Computed values

Within GFN1-xTB (tight binding), CaF2-type CoSi2 (biaxially strained by +1.2% in the (001) plane) is found to have a volume per atom of 13.8 Å³/atom. In the lab, unstrained CoSi2 (Fm-3m) shows a volume of 12.87 Å³/atom (diffraction).
Within PET-MAD-S 1.6 (machine-learned potential), Tl2Ga2S3Se in Pm is found to have a VRH shear modulus G of 18.93 GPa, a Young's modulus (Voigt–Reuss–Hill average) of 45.90 GPa, a Hill-averaged Poisson ratio of 0.213, a longitudinal wave velocity of the polycrystalline aggregate of 2.894 km/s, a transverse elastic wave velocity in the polycrystal of 1.748 km/s and a Debye temperature from elastic wave velocities of 198.8 K.
cubic double perovskite MgSr2TeO6 was studied in DFT-LDA, where its average electron effective mass equals 0.37 m₀.
Within DFT (PBEsol), D019 Fe3Sn (ferromagnetic configuration) is found to have a density of electronic states g(E) within roughly 0.2 eV on either side of the Fermi level of 0.647 states/eV per atom, an electron spin polarization in an energy window around E_F of -2.91 % and a max. atomic spin moment m_s of 2.348 μ_B. In experiments on Fe3Sn (D0_19, P63/mmc), the ordered moment is 2.27 μB (for Fe, 77 K).
MgZn7Te8 in Pm (under uniaxial strain of +0.8% in the [100] direction) was studied in DFT (PBEsol), where its maximum first-shell Mg–neighbour separation r_max equals 2.765 Å and its avg. transverse strain ε_T equals -0.229 %.
rock-salt ScN in Fm-3m was studied in DFT (PBEsol) (remark: without LO-TO splitting), where its highest optical phonon frequency at Γ equals 304 cm⁻¹. In experiments on ScN (Fm-3m), the highest zone-centre phonon is 340.7 cm⁻¹ (film, spectroscopic ellipsometry).
Within DFT (PBEsol), WTiIr2Co4 in Amm2 is found to have a calculated density of 14.41 g/cc, an average nearest-neighbour interatomic distance of 2.522 Å, an a-axis lattice constant of 4.170 Å, a b lattice parameter of 5.259 Å, a lattice parameter c of 8.950 Å and a mean distance between the titanium site and the 12 closest atoms of 2.602 Å.
Within DFT (PBE), Zr2Ge2PF in P4mm is found to have a calculated density of 6.069 g/cc, an average nearest-neighbour interatomic distance of 2.613 Å, an a-axis lattice constant of 3.634 Å, a lattice parameter c of 7.825 Å and a mean distance between the fluorine site and the 5 closest atoms of 2.668 Å.
SiSn in Pmma (biaxially strained by -2.4% in the (100) plane) was studied in GFN1-xTB (tight binding), where its volume per atom equals 26.2 Å³/atom.
YAlN2 in R-3m was studied in PET-OMat-S (machine-learned potential), where its E_f equals -1.30 eV atom⁻¹.
Within PBE+D3, BaCd2S3 in Cmmm (with the lattice vectors of SrCd2S3) is found to have a density of electronic states g(E) within roughly 0.2 eV on either side of the Fermi level of 0.085 states/eV per atom.
Within SevenNet-0 (machine-learned potential), Hf2ZrCN2 in P-3m1 is found to have a volume per atom of 12.2 Å³/atom.
Within SCAN, La2YTaO7 in Cmmm is found to have a theoretical lowest direct bandgap of 3.817 eV.
Within DFT (PBEsol), Zn2PdAl in F-43m is found to have a theoretical electronic band gap of 0.00 eV.
L11 NiCu in R-3m was studied in vdW-DF-cx (remark: doubtful), where its density of electronic states g(E) within roughly 0.2 eV on either side of the Fermi level equals 0.846 states/eV per atom.
Within MACE-MPA-0 (machine-learned potential), SrB6 in Pm-3m (with the lattice vectors of LaB6) is found to have a bulk modulus K of 162 GPa.
In2PAs in P-4m2 (under uniaxial strain of +3% in the [001] direction) was studied in PET-OMAD-S (machine-learned potential), where its volume per atom equals 27.0 Å³/atom.
Within DFT (PBE), Sn3SiO8 in Cmmm (remark: doubtful) is found to have a static dielectric constant κ of 14.1.
V2Mo2Ge3Si5 in Amm2 was studied in r2SCAN meta-GGA, where its a-axis lattice constant equals 9.093 Å, its b lattice parameter equals 4.553 Å, its lattice parameter c equals 7.922 Å, its calculated density equals 6.604 g/cc and its average nearest-neighbour interatomic distance equals 2.582 Å.
beta-Ge3N4 (biaxially strained by +0.5% in the (0001) plane) was studied in DFT (PBEsol) (remark: doubtful), where its hole effective mass (harmonic mean over directions) equals 4.668 m₀.
Within HSE06@PBE, cubic Rb2SnBr6 (with the lattice vectors of K2SnBr6) is found to have a theoretical electronic band gap of 2.13 eV.
Within DFT (PBE), hcp Au in P63/mmc (+1% biaxial strain in the (11-20) plane, other dimensions held) is found to have an E(ε) − E(0) of 2.684 meV/atom and an average in-plane stress (tensile positive) of 2.452 GPa.
Within SevenNet-l3i5 (machine-learned potential), cubic Y2O3 in Ia-3 is found to have an E_f of -3.56 eV atom⁻¹. In the lab, it shows a formation enthalpy of -1905.3 kJ/mol (298 K).
Ta2CrN3 in Immm was studied in SevenNet-l3i5 (machine-learned potential), where its E_f equals -0.73 eV atom⁻¹.